Simulation summary

| Crystal | Symmetry | System | experiment | Theory | Volume [Å³ per atom] |
|---|---|---|---|---|---|
| β-trigermanium tetranitride | - | uniaxially strained by +0.5% along [1-100] | - | GGA-PBEsol | 12.4 |
| BiNbTe4 | P21/m | at 3 GPa | - | PBE+D3(BJ) | 26.6 |
| WVO4 | P2_1/c | under biaxial strain of -1.6% in the (010) plane | - | GGA-PBE | 10.9 |
| merenskyite (palladium ditelluride) | - | under biaxial strain of -1% in the (0001) plane | unstrained PdTe2 (P-3m1): volume 23.90 Å³/atom (113 K, diffraction) | PET-OMAD-S (machine-learned potential) | 23.6 |
| Al4SbAs3 | P-43m | under biaxial strain of -0.75% in the (001) plane | - | GFN1-xTB (tight binding) | 22.5 |
| SrPbBiTaO6 | Amm2 | Amm2 order with 100% unlike pairs | - | GGA-PBEsol | 16.6 |
| BaSrHf2S6 | P-6m2 | - | - | MACE-MPA-0 (machine-learned potential) | 25.6 |
| Cr3Si-type Mo3Al | - | under biaxial strain of +1.2% in the (001) plane | - | EAM (force field) | 16.7 |
| Si3C2Ge | P3m1 | - | - | GGA-PBEsol | 12.9 |
| cubic BaFeO3 | Pm-3m | - | BaFeO3 (R3m): volume 13.08 Å³/atom (293 K, diffraction) | RPBE | 13.0 |
| Cr3Ge | Pm-3m | - | - | PET-OMat-S (machine-learned potential) | 12.4 |
| ZrSiC2 | P63mc | - | - | GGA-PBEsol | 13.1 |